Task: estimate the SevenNet-l3i5 (machine-learned potential) result for PNO [P32, no. 145].
Answer: ΔHf -1.1 eV per atom
Experiment gives PNO (alloy, I-42d) a formation enthalpy of -371.7 kJ/mol (298 K, high-temperature solution calorimetry in sodium molybdate melt).

Task: estimate the RPA@r²SCAN result for LiSeSbS [Pm, no. 6] (remark: doubtful: it includes the strain energy of another functional's geometry).
Answer: ΔHf -0.7 eV per atom

Q: What does HSE06 give for MgSc2Hf [P4/mmm, no. 123]?
A: The ΔHf is 0.0 eV per atom.

Task: estimate the PBEsol result for ordered YMo0.5W0.5O4 [C2, no. 5].
Answer: ΔHf -2.8 eV per atom